Sc2InAl3Mg3O12 (space group Cm), +1% biaxial strain in the (001) plane; DFT (PBEsol); volume: 11.0 Å³/atom
Cd2HgZnSe4 (space group Cm), +2% biaxial strain in the (001) plane; PET-OMat-S (machine-learned potential); volume: 28.9 Å³/atom
InAlSb2 (space group R3m), on the lattice of InGaSb2; DFT (PBE); calculated smallest direct gap: 0.164 eV
GeSiO4 (space group Cmmm), under biaxial strain of -1.5% in the (001) plane; DFT (PBEsol); static dielectric constant: 11.5
wurtzite CdSe (space group P63mc), under biaxial strain of +2.4% in the (0001) plane; bond-order (force field); volume: 28.4 Å³/atom [observed: unstrained CdSe (P63mc): volume 28.05 Å³/atom (diffraction)]
Y2Sc5GaN8 (space group P4/mmm), under biaxial strain of -2% in the (001) plane; hybrid DFT (HSE06); calculated smallest direct gap: 1.089 eV
SrPbO3 (space group P3m1); MACE-MPA-0 (machine-learned potential); volume: 15.6 Å³/atom [observed: SrPbO3 (Pnma): volume 14.54 Å³/atom (diffraction)]
CdZn4Se5 (space group I-4m2), under biaxial strain of +2.4% in the (001) plane, other dimensions fixed; DFT (LDA); hole mass (harmonic mean over directions): 0.175 m_e; energy relative to the unstrained cell: 11.39 meV/atom; mean in-plane stress, positive in tension: 3.153 GPa
SmPd2Ga2 (space group I4/mmm), -2.4% strain along [100], no Poisson relaxation; DFT (PBE); density of states within about 0.2 eV of the Fermi level: 1.950 states/eV per atom; spin polarisation near the Fermi level: 69.36 %; largest spin moment on one atom: 5.443 μB; energy relative to the unstrained cell: 3.167 meV/atom; uniaxial stress, positive in tension: -2.110 GPa
ZnSnO3 (space group R32); DFT (LDA); hole mass (harmonic mean over directions): 1.599 m_e; shear modulus (Hill average): 62.72 GPa; Young's modulus (Hill average): 169.2 GPa; elastic constant C11: 298.3 GPa; elastic constant C12: 169.7 GPa
ferroelectric LiTaO3 (space group R3c), under biaxial strain of +2.4% in the (11-20) plane, other dimensions fixed; DFT (PBEsol) (remark: doubtful); shortest distance from O to its first shell of neighbours: 1.901 Å
Al2GaAs3 (space group I-4m2); DFT (LDA); density: 4.311 g/cm³; mean distance to the nearest neighbour: 2.439 Å; lattice constant a: 3.986 Å; lattice constant c: 16.90 Å; mean distance from the Al site to its 4 nearest neighbours: 2.442 Å
InGa2N3 (space group I-4m2), +2% uniaxial strain along [001]; PBE+D3(BJ); lowest optical phonon at the zone centre (negative if imaginary): 113.2 cm⁻¹
Ca2AlSb (space group Amm2); LAK; formation energy: -0.59 eV/atom
marcasite-type OsP2 (space group Pnnm), uniaxial [100] strain of +1%; DFT (PBEsol); longest distance from Os to its first shell of neighbours: 2.382 Å; mean transverse strain: -0.276 %
Hf2ZrVO8 (space group Cmmm), -2.4% biaxial strain in the (001) plane; SCAN; largest spin moment on one atom: 0.980 μB
Ge3Si3N8 (space group P-6); DFT (PBEsol); lattice constant a: 7.833 Å; lattice constant c: 2.994 Å; density: 4.323 g/cm³; mean distance to the nearest neighbour: 1.766 Å; shortest distance from Si to its first shell of neighbours: 1.736 Å; longest distance from Si to its first shell of neighbours: 1.756 Å
LiRuCd2 (space group Fm-3m), in the unit cell of LiRuIn2; PET-OMat-S (machine-learned potential) (remark: without LO-TO splitting); highest zone-center phonon: 303 cm-1
La2NCl3 (space group Ibam), under biaxial strain of +0.5% in the (001) plane; DFT (PBE); volume: 25.5 Å³/atom
AuCuSn2 (space group Pnnm), uniaxial [001] strain of +1%; CHGNet 0.3.0 (machine-learned potential); energy relative to the unstrained cell: 0.073 meV/atom; uniaxial stress, positive in tension: 0.106 GPa
V4ZnPbC2 (space group P-6m2); MACE-MPA-0 (machine-learned potential); elastic constant C44: 57.44 GPa
Ga4TeSe2S (space group P3m1), P3m1 chemical order, 12% hetero-pairs; PBE+D3(BJ); density: 4.967 g/cm³; mean distance to the nearest neighbour: 2.467 Å; lattice constant a: 3.812 Å; lattice constant c: 31.69 Å
TiZrMo4N6 (space group P3m1); WC; density of states within about 0.4 eV of the Fermi level: 0.410 states/eV per atom
CrNbN2 (space group P-6m2), ↑↓↑↓ spin stacking of (0001) planes; DFT (PBE); magnetic moment: 0.00 μB/atom